First-principles data

When Hf2ReRh (space group Fm-3m) is calculated with DFT (r2SCAN), the modulus of elasticity in shear is 102 GPa and the modulus of elasticity in tension is 262 GPa.
When Bi₄W₁₈Ti₄Na (space group P4/mmm, No. 123) is calculated with DFT (r2SCAN), the modulus of elasticity in shear is 43 GPa and the modulus of elasticity in tension is 112 GPa.
We ran DFT (r2SCAN) on Y6IrAl (space group Pmc21) and found that its modulus of elasticity in shear is 22 GPa and its modulus of elasticity in tension is 58 GPa.
We ran DFT (r2SCAN) on Re₂Mg₅N₈ (space group Pm, No. 6) and found that its modulus of elasticity in shear is 48 GPa and its modulus of elasticity in tension is 123 GPa.
We ran r2SCAN+U on TiCaO₃ (space group R-3, No. 148) and found that its modulus of elasticity in shear is 66.6 GPa and its modulus of elasticity in tension is 174 GPa. In the lab, TiCaO3 (Pnma) shows a shear modulus of 105.5 GPa (polycrystal, pulse-echo ultrasonics).
We ran DFT (r2SCAN) on Tl3Hf2Zr4N4 (space group P-6m2) and found that its modulus of elasticity in shear is 75 GPa and its modulus of elasticity in tension is 192 GPa.
When TaNbSi (space group Pnma) is calculated with DFT (r2SCAN), the modulus of elasticity in shear is 117 GPa and the modulus of elasticity in tension is 296 GPa.
When NbTaC (space group Pnma, No. 62) is calculated with DFT-PBEsol, the modulus of elasticity in shear is 143 GPa and the modulus of elasticity in tension is 362 GPa.
We ran DFT (LDA) on Cu₄ZrMg (space group F-43m, No. 216) and found that its modulus of elasticity in shear is 65 GPa and its modulus of elasticity in tension is 171 GPa.
We ran DFT (r2SCAN) on ordered NiCuGa₀.₂₅Al₁.₇₅ (space group P-43m, No. 215) and found that its modulus of elasticity in shear is 68 GPa and its modulus of elasticity in tension is 178 GPa.
We ran r2SCAN+rVV10 on Cs2NH2 (space group C2) and found that its modulus of elasticity in shear is 1 GPa and its modulus of elasticity in tension is 3 GPa.
We ran DFT (r2SCAN) on FeCo2Zn (space group Fm-3m) and found that its modulus of elasticity in shear is 70 GPa and its modulus of elasticity in tension is 185 GPa.
When SnNb₂TaC₂ (space group P6₃/mmc, No. 194) is calculated with DFT (r2SCAN), the modulus of elasticity in shear is 106 GPa and the modulus of elasticity in tension is 274 GPa.
When Ti₄Cd₂N₃ (space group P-6m2, No. 187) is calculated with DFT (r2SCAN), the modulus of elasticity in shear is 96 GPa and the modulus of elasticity in tension is 240 GPa.
We ran DFT (r2SCAN) on Al₄GaNa₈HSi₆BO₂₆F (space group P1, No. 1) and found that its modulus of elasticity in shear is 33 GPa and its modulus of elasticity in tension is 83 GPa.
We ran DFT (r2SCAN) on InAl3As4 (space group Pmn21) and found that its modulus of elasticity in shear is 39 GPa and its modulus of elasticity in tension is 100 GPa.